rhombohedral neodymium aluminum oxide by r2SCAN+U => atomic volume 10.6 Å3/atom; vs observed: volume = 10.69 Å³/atom (diffraction)
CuZrH (P4/nmm, #129) by r2SCAN => atomic volume 12.2 Å3/atom